Computed values

GGA-PBE predicts that the zirconium cobalt boride ZrCo3B4 (space group P63/m, No. 176) has a length of lattice vector a of 7.264 Å and a c of 3.229 Å. GGA-PBEsol gives ordered Ta0.5Nb0.5B (space group Pm, No. 6) a length of lattice vector a of 3.271 Å, a lattice parameter b of 3.147 Å, a c of 4.629 Å, a density of 11.01 g/cm3 and an average distance from each atom to its closest neighbor of 2.135 Å. GGA-PBE predicts that the scandium indium aluminum nitride Sc2In2AlN5 (space group I4mm, No. 107) (+1.6% uniaxial strain along [001]) has a length of lattice vector a of 3.193 Å, a c of 22.97 Å, a density of 5.909 g/cm3, an average distance from each atom to its closest neighbor of 2.168 Å, a shortest N–neighbor distance in the first coordination shell of 2.062 Å and a d_max from N to its first coordination shell of 2.656 Å. PBE+U predicts that Na4Ni2O5 (space group Fddd) has a length of lattice vector a of 5.723 Å, a lattice parameter b of 9.387 Å and a c of 19.58 Å. PBE+U predicts that Na2EuIn4 intermetallic (space group Cmcm, No. 63) has a length of lattice vector a of 19.43 Å, a lattice parameter b of 7.090 Å and a c of 6.093 Å. r²SCAN predicts that the indium gallium aluminum nitride In2Ga3Al3N8 (space group Pm, No. 6) (Pm order with 60% unlike pairs) has a length of lattice vector a of 5.605 Å, a lattice parameter b of 3.238 Å, a c of 10.61 Å, a density of 5.451 g/cm3, an average distance from each atom to its closest neighbor of 1.931 Å and an interaxial angle β in the conventional cell of 90.02 degrees. GGA-PBEsol predicts that ordered Hf0.5Zr0.5 (space group P-6m2, No. 187) (+2% biaxial strain in the (0001) plane) has a length of lattice vector a of 3.231 Å, a c of 4.989 Å, a density of 9.930 g/cm3, an average distance from each atom to its closest neighbor of 3.115 Å, a shortest Zr–neighbor distance in the first coordination shell of 3.115 Å and a d_max from Zr to its first coordination shell of 3.231 Å. GGA-PBEsol gives the manganese oxide Mn5O8 (space group C2/m, No. 12) a length of lattice vector a of 9.565 Å, a lattice parameter b of 5.659 Å, a c of 4.857 Å, a density of 5.152 g/cm3, an average distance from each atom to its closest neighbor of 1.886 Å and an interaxial angle β in the conventional cell of 99.12 degrees. Experiment gives Mn5O8 (C2/m) a = 10.372, b = 5.733, c = 4.86 Å (298 K, neutron powder diffraction, on the paper's own axes) and a density of 4.85 g/cm³ (monoclinic, 293 K). PBE+D3(BJ) gives trigonal elemental selenium (space group P3221, No. 154) (+2% biaxial strain in the (11-20) plane) a length of lattice vector a of 4.102 Å, a c of 5.238 Å, a density of 5.256 g/cm3, an average distance from each atom to its closest neighbor of 2.446 Å, a shortest Se–neighbor distance in the first coordination shell of 2.443 Å and a d_max from Se to its first coordination shell of 2.453 Å. Measurements on unstrained Se (hexagonal (metallic), P3121) find a density of 4.79 g/cm³. Measurements on unstrained Se (trigonal (A8), P3121) find a = 4.364, c = 4.959 Å. GGA-PBEsol gives LiNiOS (space group R3m, No. 160) (at 8 GPa) a length of lattice vector a of 2.984 Å, a c of 15.78 Å, a density of 4.654 g/cm3 and an average distance from each atom to its closest neighbor of 2.020 Å. GGA-PBE gives VCoAg intermetallic (space group Imm2, No. 44) (remark: doubtful) a length of lattice vector a of 2.966 Å, a lattice parameter b of 3.117 Å, a c of 9.050 Å, a density of 8.641 g/cm3, an average distance from each atom to its closest neighbor of 2.504 Å and a shortest Co–neighbor distance in the first coordination shell of 2.381 Å. r²SCAN predicts that Al2ScInN4 (space group P2/m) (+2.4% uniaxial strain along [001]) has a length of lattice vector a of 5.285 Å, a lattice parameter b of 3.039 Å, a c of 5.461 Å, a density of 5.448 g/cm3, an average distance from each atom to its closest neighbor of 2.121 Å and a shortest Al–neighbor distance in the first coordination shell of 2.058 Å.